DFT results

## Au2Hf3Zr4N6 [R-3m]
r2SCAN results
cell volume per atom: 13.5 Å3/atom

## Zn4Mn3Fe4O16 [Cm]
r2SCAN+U results
cell volume per atom: 10.6 Å3/atom

## SrY4O6 [Cmcm]
r2SCAN results
cell volume per atom: 14.5 Å3/atom

## Na6LiAl3Ge2O12 [Pc]
r2SCAN results
cell volume per atom: 12.6 Å3/atom

## OsSbS [Fdd2], no spin
r2SCAN+rVV10 results
cell volume per atom: 18.5 Å3/atom

## Ta6Au3N2 [C2/m]
r2SCAN results
cell volume per atom: 15.4 Å3/atom

## hexagonal lanthanum oxysulphide [P-3m1]
r2SCAN+rVV10 results
cell volume per atom: 19.7 Å3/atom
experiment: volume 19.70 Å³/atom (diffraction)

## Cs3TaO4 [Pnma]
r2SCAN results
cell volume per atom: 25.0 Å3/atom

## PtRuO4 [Cmmm]
r2SCAN results
cell volume per atom: 10.7 Å3/atom

## Li6PbZnF12 [R-3]
r2SCAN+rVV10 results
cell volume per atom: 11.1 Å3/atom

## NaYMnWO6 [P-1]
r2SCAN results
cell volume per atom: 11.7 Å3/atom

## Sr15CaCu32O32 [P-4m2]
B3LYP results
cell volume per atom: 15.4 Å3/atom

## TaWMn2 [Fm-3m]
PBEsol results
cell volume per atom: 13.4 Å3/atom

## Zr3GeO7 [C2/c]
r2SCANh results
cell volume per atom: 12.6 Å3/atom

## Ga12O17 [P-1]
r2SCAN results
cell volume per atom: 10.8 Å3/atom

## TiTaAl2 [P4/mmm]
r2SCAN results
cell volume per atom: 16.2 Å3/atom

## LiYMo6S8 [P-1]
r2SCAN+rVV10 results
cell volume per atom: 17.4 Å3/atom

## beta′-NbRu
r2SCAN results
cell volume per atom: 15.8 Å3/atom
experiment: volume 15.88 Å³/atom (diffraction)

## Al16Hf7PO39N [P1]
r2SCAN0 results
cell volume per atom: 10.9 Å3/atom

## Ba3Tb6O11(O2) [P2_1/m], nonmagnetic calculation
r2SCAN results
cell volume per atom: 15.8 Å3/atom

## Ni2ZnSn2 [P-3m1]
r2SCAN results
cell volume per atom: 16.3 Å3/atom

## beta-mercuric sulfide [F-43m]
r2SCAN+rVV10 results
cell volume per atom: 25.6 Å3/atom
experiment: volume 25.05 Å³/atom (diffraction)

## Fe7Ni8Ge8 [F-43m]
r2SCAN results
cell volume per atom: 14.5 Å3/atom

## marcasite-type ruthenium diarsenide
r2SCAN results
cell volume per atom: 16.9 Å3/atom
experiment: volume 16.61 Å³/atom (diffraction)

## NiCuBi6 [Pmn2_1]
r2SCAN results
cell volume per atom: 28.3 Å3/atom

## orthorhombic CaGe2O5
r2SCANh results
cell volume per atom: 10.8 Å3/atom
experiment: CaGe2O5 (P1): volume 11.28 Å³/atom (diffraction)

## ordered LuSb0.25As0.75 [Pm-3m]
r2SCAN+rVV10 results
cell volume per atom: 24.1 Å3/atom

## Zn5O4S [I-4]
r2SCAN results
cell volume per atom: 13.0 Å3/atom

## Sr4U2O9 [P21/c]
r2SCAN+U results
cell volume per atom: 16.0 Å3/atom

## TlLu7Ge4O20 [Pc]
r2SCAN results
cell volume per atom: 13.6 Å3/atom

## Th3As [Pbcm]
r2SCAN results
cell volume per atom: 30.6 Å3/atom

## CdSe2 [Pnnm]
r2SCAN+rVV10 results
cell volume per atom: 25.1 Å3/atom